DFT results

With MACE-MPA-0 (machine-learned potential), we obtain for orthorhombic Ru2Cu3Pt5Al4 (No. 38) an average volume per atom of 14.4 Å³/atom.
With BEEF-vdW, we obtain for orthorhombic PdSn4 (No. 68) an average volume per atom of 25.7 Å³/atom. As measured, PdSn4 (Ccce) has a volume of 23.55 Å³/atom (diffraction).